| Crystal | Space group | Case | Theory | Remark | Result | measured |
|---|---|---|---|---|---|---|
| cubic BaZrO3 | No. 221 | biaxially strained by -1.2% in the (110) plane | GW (G0W0@PBE) | - | computed direct band gap 4.774 eV | unstrained BaZrO3 (cubic perovskite, Pm-3m): smallest direct gap = 5.3 eV (Γ-Γ) |
| HfMoS4 (hafnium molybdenum sulfide) | - | nanosheet | r2SCAN meta-GGA | doubtful | work function φ 5.85 eV | - |
| trigonal K3AgCr2O8 (potassium silver chromium oxide) | No. 164 | - | PBE+U | doubtful | electron effective mass 4.07 m0 | - |
| trigonal GaAlAs2 (gallium aluminum arsenide) | No. 156 | biaxially strained by -1% in the (0001) plane | DFT (PBEsol) | - | strain along the (0001) plane normal 0.473 % | - |
| monoclinic Ni2PAs | No. 12 | 4 GPa | DFT (PBEsol) | - | total DOS at the Fermi energy 0.426 states/eV per atom | - |
| rhombohedral HgCdSeTe | No. 160 | - | DFT (PBE) | - | density of electronic states g(E) within roughly 0.2 eV on either side of the Fermi level 0.528 states/eV per atom; Fermi velocity averaged over the Fermi surface 4.792 10⁵ m/s | - |
| monoclinic SnSiGeAs4 | No. 3 | biaxially strained by -1.5% in the (001) plane | DFT (PBE) | - | computed bandgap 0.00 eV | - |
| WC-type WN | - | - | DFT (PBE) | - | unit-cell parameter a 2.868 angstrom; unit cell dimension c 2.902 angstrom; calculated density 15.89 g/cm³; average nearest-neighbor distance ⟨d_NN⟩ 2.202 angstrom | a = 2.893, c = 2.826 Å (simple hexagonal, 298 K), density = 15940 kg/m³ (hexagonal) |
| monoclinic In2Al2GaP5 (indium aluminum gallium phosphide) | No. 5 | - | GFN1-xTB (tight binding) | - | K_0 71 GPa | - |
| monoclinic Al8P7Sb | No. 8 | - | GFN1-xTB (tight binding) | - | atomic volume 21.8 A^3/atom | - |
| tetragonal BiO2 (bismuth oxide) | No. 136 | - | LDA (VWN) | - | density of electronic states g(E) within roughly 0.2 eV on either side of the Fermi level 0.384 states/eV per atom | - |
| Cs2AgGaCl6 | Fm-3m | - | DFT (PBEsol) | - | atomic volume 26.1 A^3/atom | - |
| BN | P-6m2 | - | vdW-DF2 | without LO-TO splitting | highest optical phonon frequency at Γ 1302 1/cm | BN (hexagonal, AA' stacking, P63/mmc): highest zone-centre phonon = 1366 cm⁻¹ (Raman spectroscopy) |
| anatase HfO2 | - | - | DFT-LDA | - | computed bandgap 4.21 eV | HfO2 (phase not stated): band gap = 6.0 eV |
| orthorhombic NiGe | - | +2% biaxial (001) strain at constant perpendicular cell length | DFT (PBE) | - | density of electronic states g(E) within roughly 0.2 eV on either side of the Fermi level 0.316 states/eV per atom; mean in-plane normal stress in the tension-positive convention 5.820 GPa | - |
| Nd2AlGaO6 | R-3 | +3% biaxial strain in the (0001) plane | SevenNet-l3i5 (machine-learned potential) | - | strain-induced change in total energy 24.80 meV/atom; mean in-plane normal stress in the tension-positive convention 11.27 GPa | - |
| rhombohedral InB4As5 | No. 160 | - | PET-OMat-S (machine-learned potential) | doubtful: it includes the strain energy of another functional's geometry | formation energy 0.09 eV/atom | - |
| triclinic AgPdV2F11 (silver palladium vanadium fluoride) | No. 2 | - | PBE+U | - | formation energy -2.42 eV/atom | - |
| NbSI2 | - | nanosheet | DFT (PBEsol) | - | out-of-plane distance between the outermost atoms 4.499 angstrom; unit-cell parameter a 4.774 angstrom; b-axis lattice constant 7.474 angstrom; mean S-site bond distance (CN = 2) 2.389 angstrom | - |
| hexagonal AlBNP | No. 187 | - | PBE+D3 | - | lowest zone-centre optic mode frequency (negative when imaginary) 50.13 1/cm | - |
| trigonal NbTa2C2Si | No. 164 | - | DFT (PBEsol) | - | density of electronic states g(E) within roughly 0.2 eV on either side of the Fermi level 0.503 states/eV per atom | - |
| rhombohedral MgGeN2 | No. 166 | +1.6% uniaxial deformation along [0001], cell otherwise fixed | HSEsol | - | computed bandgap 3.26 eV | MgGeN2 (Pna21): band gap = 4.28 eV (film, optical transmittance) |
| orthorhombic In2VPO8 | No. 38 | biaxially strained by +3.6% in the (001) plane | r2SCAN meta-GGA | - | unit-cell parameter a 6.988 angstrom; b-axis lattice constant 5.746 angstrom; unit cell dimension c 7.994 angstrom; calculated density 4.548 g/cm³; average nearest-neighbor distance ⟨d_NN⟩ 1.702 angstrom; shortest In–neighbor distance in the first coordination shell 2.069 angstrom | - |
| orthorhombic KLaTi2O6 (potassium lanthanum titanium oxide) | No. 38 | - | DFT (PBEsol) | - | direction-averaged hole mass m_h (harmonic mean) 1.323 m0 | - |